DFT results

Q: What does HSE06@PBE give for BC2P (No. 17)?
A: The calculated minimum direct band gap is 1.634 eV.

Q: What does HSEsol give for MgHgH3F (Amm2) (at 4 GPa)?
A: The calculated minimum direct band gap is 1.678 eV.

Task: estimate the SCAN result for AlB2N3 (C2/m) (at 1.5 GPa).
Answer: calculated minimum direct band gap 3.562 eV

Q: What does HSEsol give for ordered Hf0.5Zr0.25Ti0.25O2 (No. 65) (+1.2% equibiaxial strain in (010))?
A: The calculated minimum direct band gap is 4.168 eV.

Q: What does DFT-PBE give for BaO2Sn (No. 99) (-1.5% equibiaxial strain in (001))?
A: The calculated minimum direct band gap is 1.547 eV.

Q: What does HSE06@PBE give for ordered GaP0.5As0.5 (No. 156) (uniaxial [0001] strain of +1.6%)?
A: The calculated minimum direct band gap is 1.643 eV.
Experimentally, GaP0.5As0.5 (alloy, F-43m) has a smallest direct gap of 2.04 eV (polycrystal, 1e+17 carriers per cm³, 300 K, electroreflectance).

Task: estimate the HSE06@PBE result for BaPbSn2O6 (Amm2).
Answer: calculated minimum direct band gap 3.461 eV

Q: What does HSE06@PBE give for AlGaO3 (No. 8) (-1.5% equibiaxial strain in (001))?
A: The calculated minimum direct band gap is 5.370 eV.
Measurements on AlGaO3 (alloy, R-3c) find a band gap of 6.45 eV (film, XPS energy-loss onset).

Task: estimate the DFT-PBE result for KNaNbO6Sb (No. 216).
Answer: calculated minimum direct band gap 2.265 eV

Task: estimate the DFT-HSE06 result for ordered LiZn0.25Cd0.75As (No. 215) (6 GPa).
Answer: calculated minimum direct band gap 1.216 eV

Task: estimate the rev-vdW-DF2 result for tin monoxide (SnO) (No. 31).
Answer: calculated minimum direct band gap 2.069 eV
In the lab, SnO (P4/nmm) shows a smallest direct gap of 2.5 eV.

Q: What does DFT-PBE give for Mg3CdO4 (P2/m)?
A: The calculated minimum direct band gap is 1.833 eV.

Q: What does PBE0@PBE give for ordered Sn0.75Ge0.25S0.5Se1.5 (No. 164)?
A: The calculated minimum direct band gap is 1.665 eV.

Q: What does DFT-HSE06 give for SnGeSeTe (R3m)?
A: The calculated minimum direct band gap is 0.777 eV.

Q: What does DFT-PBE give for Se5TaV (No. 25)?
A: The calculated minimum direct band gap is 0.247 eV.

Task: estimate the GW (G0W0@PBEsol) result for ordered Si0.625Ge0.375 (No. 215) (uniaxial [110] strain of -0.75%).
Answer: calculated minimum direct band gap 0.802 eV

Task: estimate the r2SCAN0 result for 3R-molybdenum diselenide (No. 160) (+0.75% equibiaxial strain in (0001)).
Answer: calculated minimum direct band gap 2.615 eV
Experiment gives unstrained MoSe2 (P63/mmc) a smallest direct gap of 1.55 eV (single crystal, 300 K, A exciton transition energy, exciton binding not added, piezoreflectance).

Task: estimate the HSEsol result for ordered TlMg0.5Zn0.5H3 (No. 225) (+0.8% equibiaxial strain in (110)) (remark: doubtful: the step to a band edge, which was taken from another method's bands, may not hold here).
Answer: calculated minimum direct band gap 1.566 eV

Q: What does PBE0@PBE give for ordered MoS0.25Se1.25Te0.5 (No. 156) ((0001)-plane biaxial strain: +1.6%, cell clamped out of plane)?
A: The calculated minimum direct band gap is 2.103 eV.

Q: What does PBEsol+D3(BJ) give for ordered CdBiS2I0.5Br0.5 (No. 8) ((001)-plane biaxial strain: +3.6%, cell clamped out of plane)?
A: The calculated minimum direct band gap is 1.500 eV.

Q: What does HSE06@PBE give for ordered GaTe0.5Se0.5 (No. 160)?
A: The calculated minimum direct band gap is 0.991 eV.
In the lab, GaTe0.5Se0.5 (alloy, monoclinic, C2/m) shows a band gap of 1.8 eV (nanostructure, photoluminescence).

Task: estimate the DFT-r2SCAN result for ordered AlP0.25As0.5Sb0.25 (No. 8) (at the lattice parameters of Ga4PAs2Sb).
Answer: calculated minimum direct band gap 1.321 eV

Task: estimate the DFT-HSE06 result for InN4Sc2Y (No. 10).
Answer: calculated minimum direct band gap 1.861 eV

Q: What does GW (G0W0@PBE) give for ordered Ge0.5Si0.5O2 (No. 65) (uniaxial [100] strain of +2.4%)?
A: The calculated minimum direct band gap is 4.910 eV.

Task: estimate the DFT-PBEsol result for HfO4Sn (No. 65) ((010)-plane biaxial strain: +1.6%, cell clamped out of plane).
Answer: calculated minimum direct band gap 1.981 eV

Q: What does PBE0@PBE give for O6PbSrZr2 (No. 121) (+3% [100] uniaxial strain, lateral dimensions fixed)?
A: The calculated minimum direct band gap is 5.826 eV.

Q: What does GW (G0W0@PBE) give for GeSn3S4 (Cm) (at 2 GPa)?
A: The calculated minimum direct band gap is 0.998 eV.
Experiment gives Ge0.25Sn0.75S (Pnma) a smallest direct gap of 1.31 eV (nanostructure, diffuse reflectance).

Q: What does DFT (LDA) give for Ba3Hf2O9Sn (No. 65) (10 GPa)?
A: The calculated minimum direct band gap is 4.375 eV.

Task: estimate the MS2 result for Hf3ZrO8 (P-42m).
Answer: calculated minimum direct band gap 4.767 eV

Task: estimate the GW (G0W0@PBE) result for scandium chloride (ScCl3) (No. 148).
Answer: calculated minimum direct band gap 6.670 eV

Q: What does revTPSS give for AsBa2Cl2Cs (No. 187) (uniaxial [11-20] strain of +1.5%)?
A: The calculated minimum direct band gap is 1.222 eV.

Q: What does PBEsol0 give for Sn2Zn2S3Se (P3m1)?
A: The calculated minimum direct band gap is 2.563 eV.